AlCu (P2/m)
functional: HSE06
atomic volume: 14 Å^3/atom
experiment: AlCu (C2/m): volume 14.03 Å³/atom (diffraction)

cristobalite-type AlPO4 (I-4)
functional: GAM
atomic volume: 16 Å^3/atom
experiment: AlPO4 (P3121): volume 12.89 Å³/atom (diffraction)

In3Pd2 (P-3m1), (0001) in-plane biaxial strain of -0.8%
functional: PET-OMat-S (machine-learned potential)
atomic volume: 21 Å^3/atom

pyrite-type PtSb2 (Pa-3), -2.25% biaxial strain in the (001) plane
functional: PBEsol
atomic volume: 22 Å^3/atom
experiment: unstrained PtSb2 (Pa-3): volume 22.28 Å³/atom (diffraction)

Ga2SbS4 (I4/m), (001) in-plane biaxial strain of +1.6%
functional: MACE-MPA-0 (machine-learned potential)
atomic volume: 26 Å^3/atom

Ti4Mo3Ir (Pmmm)
functional: MACE-MPA-0 (machine-learned potential)
atomic volume: 16 Å^3/atom

W2O2I7Br (P1)
functional: r2SCAN+rVV10
atomic volume: 30 Å^3/atom

CoFe5 (Cmmm)
functional: r2SCAN
atomic volume: 12 Å^3/atom